Calculated properties

When CdS4Se2Zn5 (P3m1) ([1-100] axis strained uniaxially by +1.6%) is calculated with WC, the calculated band gap is 1.08 eV.
When AlGa5N6 (Cm) (+1.5% (100) biaxial strain) is calculated with PBEsol+D3(BJ), the hole mass (harmonic mean over directions) is 0.439 m_e.
When GeSiO4 (Cmmm) is calculated with rSCAN (remark: doubtful: it includes the strain energy of another functional's geometry), the formation energy is -2.31 eV per atom.
When LiCa4GaAs4 (Cm) (+2.4% uniaxial strain along [001]) is calculated with DFT-PBE (remark: without LO-TO splitting), the highest zone-center phonon frequency is 461 cm⁻¹.
When Al4In2NSb5 (P3m1) (under 3 GPa pressure) is calculated with MACE-MPA-0 (machine-learned potential), the volume is 27.1 Å³ per atom.
We ran rVV10 on GeSSeSn (Pm) ((001)-plane biaxial strain: +3%, cell clamped out of plane) and found that its hole mass (harmonic mean over directions) is 0.452 m_e, its energy relative to the unstrained cell is 10.96 meV/atom and its mean in-plane stress, positive in tension is 2.122 GPa.
When NiP2O6 (nickel metaphosphate) (P-1) is calculated with DFT-PBEsol, the formation energy is -1.79 eV per atom.
When CdLu2S4 (Fd-3m) is calculated with PBEsol+D3(BJ), the bulk modulus is 77 GPa.
When CP2Sr2Y2 (P-6m2) ([1-100] axis strained uniaxially by +3%) is calculated with PET-MAD-S 1.6 (machine-learned potential), the volume is 27.4 Å³ per atom.
When Fe5Ni3Pt2 (R-3m) is calculated with DFT-PBE, the volume is 12.9 Å³ per atom.
When Cr4GeS8 (F-43m) is calculated with DFT-PBE (remark: doubtful: the run may have ended in a false, metastable or unconverged electronic or spin state), the density is 4.226 g/cm³, the mean distance to the nearest neighbour is 2.237 Å, the lattice constant a is 9.451 Å and the mean distance from the Cr site to its 9 nearest neighbours is 2.470 Å.
When a sheet of HfS2 (on the lattice of TiS2) is calculated with DFT-PBE, the mean distance to the nearest neighbour is 2.504 Å, the height between the outermost atoms is 3.092 Å and the mean distance from the Hf site to its 6 nearest neighbours is 2.504 Å.
We ran revPBE+D3(BJ) on zinc aluminate spinel (Fd-3m) ([111] axis strained uniaxially by +0.75%) and found that its calculated band gap is 4.17 eV.
We ran DFT-PBEsol on Nb2O9Pb3Zr (Cmmm) (+2.4% (001) biaxial strain) (remark: doubtful) and found that its energy relative to the unstrained cell is 17.22 meV/atom.
When Al8ErMn4 (I4/mmm) is calculated with DFT-PBE, the volume is 15.0 Å³ per atom.
We ran DFT (LDA) on NaBiO3 (sodium bismuthate) (R3c) (in the NaNbO3 lattice) (remark: doubtful) and found that its mean distance to the nearest neighbour is 2.044 Å and its mean distance from the Bi site to its 6 nearest neighbours is 2.058 Å.
We ran DFT-PBE on InN4Sc2Y (P4mm) (under 7.5 GPa pressure) and found that its volume is 12.3 Å³ per atom.
We ran MS2 on Pt3Se5Te (P3m1) ((0001)-plane biaxial strain: +4.5%, cell clamped out of plane) and found that its calculated band gap is 0.00 eV.
When B2 ruthenium monosilicide (under 4.5 GPa pressure) is calculated with DFT-r2SCAN, the calculated band gap is 0.00 eV. In experiments on RuSi (P213) at ambient pressure, the band gap is 0.26 eV (electrical transport).
We ran DFT-PBEsol on ThO2 (thorium dioxide) (Fm-3m) ((001)-plane biaxial strain: +2%, cell clamped out of plane) and found that its static dielectric constant is 23.1. As measured, unstrained ThO2 (Fm-3m) has a static permittivity of 18.9 (low-frequency dielectric measurement).
When Ge2Si2TiV (F222) is calculated with PET-MAD-S 1.6 (machine-learned potential), the formation energy is -0.35 eV per atom.
We ran r2SCAN+D3(BJ) on cubic lutetium dihydride (+1.5% (110) biaxial strain) and found that its density of states within about 0.2 eV of the Fermi level is 0.184 states/eV per atom, its mean Fermi velocity is 7.627 10⁵ m/s, its energy relative to the unstrained cell is 2.827 meV/atom and its mean in-plane stress, positive in tension is 3.418 GPa.
We ran DFT-PBEsol on HfO6Sr2Zr (Cm) and found that its shortest distance from Zr to another atom is 2.032 Å.
We ran DFT-PBEsol on ScAlO3 (scandium aluminate) (R-3c) and found that its density is 4.236 g/cm³, its mean distance to the nearest neighbour is 1.911 Å, its lattice constant a is 5.119 Å, its lattice constant c is 12.43 Å and its mean distance from the Al site to its 6 nearest neighbours is 1.883 Å. As measured, ScAlO3 (perovskite, Pnma) has a density of 4.28 g/cm³.
When Lu3ScS4 (Pm-3m) is calculated with SevenNet-0 (machine-learned potential) (remark: without LO-TO splitting), the highest zone-center phonon frequency is 287 cm⁻¹.
We ran GFN1-xTB (tight binding) on C6Si5Sn (P3m1) and found that its volume is 11.6 Å³ per atom.
We ran rVV10 on ordered Mo0.5W0.5S2 (P-6m2) and found that its volume is 18.6 Å³ per atom.
When MnP-type NiSi (Pnma) is calculated with DFT-PBEsol, the lattice constant a is 5.080 Å, the lattice constant b is 3.378 Å, the lattice constant c is 5.504 Å, the density is 6.103 g/cm³, the mean distance to the nearest neighbour is 2.264 Å and the shortest distance from Ni to its first shell of neighbours is 2.264 Å. Experiment gives it a = 5.173, b = 3.338, c = 5.605 Å (diffraction, on the paper's own axes) and a density of 5.86 g/cm³ (B31 (MnP type)).
We ran DFT-r2SCAN on AgLiS6Ta2 (Cmmm) (under 6 GPa pressure) and found that its longest distance from Ta to its first shell of neighbours is 2.402 Å and its change in volume is -6.189 %.
When AlBNSb (P-6m2) is calculated with rev-vdW-DF2, the formation energy is 0.27 eV per atom.
We ran DFT-PBE on cubic perovskite lead metastannate and found that its calculated smallest direct gap is 2.043 eV. When PbSnO3 (Fd-3m) is measured, the band gap is 2.8 eV (powder, UV-vis diffuse reflectance).
When Na3As-type Rb3As (P63/mmc) is calculated with DFT-PBEsol (remark: doubtful), the density of states within about 0.2 eV of the Fermi level is 0.098 states/eV per atom.